At the PBEsol level, Na5LiS6 in Amm2 shows a lattice parameter along the a axis of 5.209 Å, a cell parameter along the b axis of 12.95 Å, a c-axis lattice parameter of 7.505 Å, a mass per unit volume of 2.062 g cm⁻³ and a mean distance to the closest neighbouring atom of 2.480 Å.
At the LDA level, zincblende SnTe shows a V/N of 42.6 Å³ per atom. As measured, SnTe (Fm-3m) has a volume of 31.45 Å³/atom (diffraction).